Simulation summary

chalcopyrite-type CuPN2 by r²SCAN => heat of formation -0.27 eV per atom
tetragonal SnZn2Se4 (I-4) by HSE => calculated band gap 1.77 eV
cubic InAgLi2 (F-43m) by PBEsol with the coupling to phonons => electronic specific heat coefficient γ 4.17 mJ/(mol K²)
WO2 (P63/mmc) by r²SCAN+U => heat of formation -1.82 eV per atom; vs experiment: WO2 (P21/c): formation enthalpy -587 kJ/mol
trigonal Ga9Ni7 (P-3m1) by r²SCAN => calculated band gap 0.00 eV
monoclinic NaRbBr6 (P2/m) by r²SCAN with independent particles and HSE06's gap => electronic contribution to the relative permittivity at the independent-particle level 4.04, Abbe number (ν_d) 8.2, difference in optical absorption threshold between polarizations 0.29 eV, theoretical maximum solar cell efficiency for a film 500 nm thick 2.5 %, abs. coeff. (589 nm) 0.00 per μm
tetragonal AlTlTe2 (I-42d) by r²SCAN+rVV10 => mean atomic volume 33.7 Å^3/atom
orthorhombic HgI4 (C222) by r²SCAN+rVV10, for the best-conducting or the mean polarisation (remark: above a zero of ε1 at 2.47 eV that is too damped to count) => energy ħω_pl of the lowest plasma resonance (highest-conductivity or mean polarisation) 4.08 eV
Na2CuBN2 (P-3m1) by HSE => calculated band gap 2.48 eV
tetragonal cesium arsenate (Cs3AsO4) (I-42m), gap: HSE06, wavelength: 589, thickness: 500 by an independent-particle absorption spectrum (r²SCAN, shifted to HSE06's gap) => Abbe number (ν_d) 46.5
double perovskite UMgBa2O6 by DD-r²SCANH with spin-orbit coupling => calculated band gap 4.56 eV
tetragonal zinc cadmium selenocyanate (CdZn(SeCN)4) (I-4) by r²SCAN => mean atomic volume 22.1 Å^3/atom; vs experiment: volume 21.24 Å³/atom (291 K, diffraction)
hexagonal Os2Y2I (P-6m2) by r²SCAN+rVV10 => heat of formation -0.59 eV per atom
cubic PdMgSi (F-43m) by r²SCAN, for the best-conducting or the mean polarisation => energy ħω_pl of the lowest plasma resonance (highest-conductivity or mean polarisation) 3.00 eV
tetragonal AlGaAs2 (P-4m2) by HSE => calculated band gap 1.99 eV
trigonal Zr2NCl2 (P-3m1) by r²SCAN+rVV10 => photon-energy span of the hyperbolic band 1.21 eV, C* 9, CIELAB L* 73, colour coordinate a* -2, b* value 8, lowest principal plasma energy 0.43 eV